DFT results

pyrochlore terbium tin oxide; r2SCANh; mean atomic volume: 13 A^3/atom
trigonal ordered ZnTe₀.₈Se₀.₂ [P3m1]; r2SCAN+rVV10; mean atomic volume: 27 A^3/atom
orthorhombic Ho₂GaSe [Cmcm]; r²SCAN; mean atomic volume: 23 A^3/atom
ZrV2O6 [Cm]; r²SCAN; mean atomic volume: 11 A^3/atom
tetragonal CoSi₄ [I4/mmm]; r²SCAN; mean atomic volume: 14 A^3/atom
orthorhombic GaAlO₃ [Pna2₁]; r²SCAN; mean atomic volume: 10 A^3/atom
tetragonal NbIn [P4/mmm]; r²SCAN; mean atomic volume: 19 A^3/atom
Tl2MnSnTe4 [I-42m]; r2SCAN+rVV10; mean atomic volume: 32 A^3/atom; vs measured: volume = 31.72 Å³/atom (175 K, diffraction)
CuAu-ordered Ga₀.₅Al₀.₅As [P4̄m2]; HSEsol; mean atomic volume: 22 A^3/atom
monoclinic CuGaTeSe [Cc]; r2SCANh; mean atomic volume: 24 A^3/atom
tetragonal Ca₄Al₆CrO₁₆ [I4̄]; r²SCAN; mean atomic volume: 15 A^3/atom
trigonal LiTh₂S₃ [P3̄m1]; r²SCAN; mean atomic volume: 22 A^3/atom
orthorhombic Mn₃Al₂Ge [Cmmm]; r²SCAN; mean atomic volume: 14 A^3/atom
MgAl2SiN4 [I-42m]; rev-vdW-DF2; mean atomic volume: 11 A^3/atom
tetragonal NaZn₂GaTe₄ [I4̄2m]; r2SCANh; mean atomic volume: 31 A^3/atom
Y2Ir2In [Immm]; r²SCAN; mean atomic volume: 22 A^3/atom
triclinic Hf₃SnO₈ [P1], spin polarisation off; r²SCAN; mean atomic volume: 12 A^3/atom
BaSr8Ca4 [I4/m]; GGA-PBEsol; mean atomic volume: 48 A^3/atom
CoPtAsO6 [P-31c]; r2SCAN+U; mean atomic volume: 10 A^3/atom
tetragonal KRhAs [P4/nmm]; rev-vdW-DF2; mean atomic volume: 27 A^3/atom
trigonal ordered HgSe₀.₇₅S₀.₂₅ [P3₂21]; r²SCAN; mean atomic volume: 27 A^3/atom
tetragonal Pt₅HgP [P4/mmm]; GGA-PBEsol; mean atomic volume: 16 A^3/atom
Ti₃CdC₂ MAX phase; r²SCAN; mean atomic volume: 13 A^3/atom
orthorhombic Cu₂ZnSnSe₂S₂ [Pmn2₁]; r²SCAN; mean atomic volume: 21 A^3/atom